Simulation summary

## LiHf2Cl6 (P-31m), at 1.5 GPa
r2SCAN meta-GGA results
lattice constant a: 5.950 Å
lattice constant c: 6.109 Å
density: 5.112 g/cm³
mean distance to the nearest neighbour: 2.477 Å
shortest distance from Li to its first shell of neighbours: 2.462 Å
longest distance from Li to its first shell of neighbours: 2.462 Å

## Ag2Au2Pt (Cm), in the PtCd2Ag2 lattice
r2SCAN meta-GGA results
mean distance to the nearest neighbour: 2.890 Å
mean distance from the Au site to its 12 nearest neighbours: 2.928 Å

## Be2GeSiAs4 (I-4)
HSE06 hybrid DFT results
calculated band gap: 1.29 eV

## AuCaGa6 (P4/mmm)
rVV10 results
volume: 21.1 Å³ per atom

## CrAs2 (chromium diarsenide) (Pnnm)
PBEsol+DMFT results
remark: not the ground state
largest lasting moment of a d shell in the paramagnet: 2.834 μB
largest instantaneous moment of a d shell: 3.165 μB

## Cs2F6NNa (Fm-3m), at a pressure of 9 GPa
DD-PBE0 results
calculated band gap: 5.83 eV

## Au2GaMg2 (Immm)
BEEF-vdW results
density of states within about 0.2 eV of the Fermi level: 0.289 states/eV per atom

## Sc2ZnGeO5 (P3m1)
B3PW91 results
calculated band gap: 3.22 eV

## BiHfZn (I4/mmm)
PET-MAD-S 1.6 (machine-learned potential) results
formation energy: -0.22 eV per atom

## Co3Al2 (R-3m)
MACE-MPA-0 (machine-learned potential) results
shear modulus (Hill average): 40.49 GPa
Young's modulus (Hill average): 110.1 GPa
elastic constant C11: 218.2 GPa
elastic constant C12: 125.2 GPa
elastic constant C13: 53.91 GPa
elastic constant C33: 270.8 GPa

## In2AlP3 (C2/m), +2.25% biaxial strain in the (001) plane
WC results
volume: 19.8 Å³ per atom

## Ir6TiV (P-6m2)
rev-vdW-DF2 results
density of states within about 0.2 eV of the Fermi level: 0.605 states/eV per atom

## AgAuS (C2/c)
rev-vdW-DF2 results
remark: doubtful: the cells may differ in a second way, such as a distortion that only some of them made, so their differences needn't come from the stated change
energy relative to the P21/m order: 4.056 meV/atom

## Co3NRh (Pm-3m)
SCAN+rVV10 results
calculated band gap: 0.00 eV

## LaTiZr6 (P-6m2)
MACE-MPA-0 (machine-learned potential) results
formation energy: 0.14 eV per atom

## AuMgPdTa (P4mm)
r2SCAN meta-GGA results
density of states within about 0.2 eV of the Fermi level: 0.598 states/eV per atom
mean Fermi velocity: 5.371 10⁵ m/s

## Ba3ZrTi2O9 (Pmm2), +2% biaxial strain in the (010) plane
r2SCAN meta-GGA results
remark: doubtful
hole mass (harmonic mean over directions): 1.409 m_e

## GaMn2Ti (Fm-3m)
r2SCAN meta-GGA results
remark: doubtful
net magnetic moment: 1.21 μB per atom

## Hf2IrGa3 (R-3m)
DFT-LDA results
remark: doubtful: it includes the strain energy of another functional's geometry
formation energy: -0.58 eV per atom

## Ga3PAs2 (I-4m2)
GGA-PBEsol results
formation energy: -0.34 eV per atom

## CaInSn (P6_3/mmc)
GGA-PBEsol results
remark: without LO-TO splitting
highest zone-center phonon frequency: 233 cm⁻¹

## NaSbS2 (sodium antimony disulfide) (C2/m), (001) in-plane biaxial strain of +1.5%
r2SCAN meta-GGA results
volume: 23.8 Å³ per atom
expt.: unstrained NaSbS2 (P-1): volume = 23.95 Å³/atom (diffraction)

## OPRuY (P4/nmm)
vdW-DF2 results
density of states within about 0.2 eV of the Fermi level: 0.291 states/eV per atom

## AgHf2N3 (P-3m1)
DD-PBE0 results
calculated band gap: 2.52 eV